Cu3Au-type ZrIr3: calculated and measured properties

Volume. Calculations give 15.32 Å³/atom with OFR2, 15.92 Å³/atom with RPBE, 15.44 Å³/atom with r2SCAN+rVV10, 15.23 Å³/atom with DFT-PBEsol, 15.88 Å³/atom with revPBE, 15.72 Å³/atom with DFT-PBE, 15.47 Å³/atom with DFT (r2SCAN), 15.26 Å³/atom with hybrid DFT (HSE06), 15.84 Å³/atom with SevenNet-0 (machine-learned potential), 15.76 Å³/atom with optB88-vdW, 15.35 Å³/atom with vdW-DF-cx, 14.94 Å³/atom with DFT (LDA), 15.28 Å³/atom with rMS-RPBEl and 15.77 Å³/atom with PW91. Measurements give 15.33 Å³/atom (diffraction) and 15.29 Å³/atom (diffraction).

Lattice constant a. Calculations give 3.977 Å with DFT-PBE, 3.933 Å with DFT-PBEsol and 3.955 Å with DFT (r2SCAN). Measurements give 3.94 Å (L1_2) and 3.943 Å (diffraction).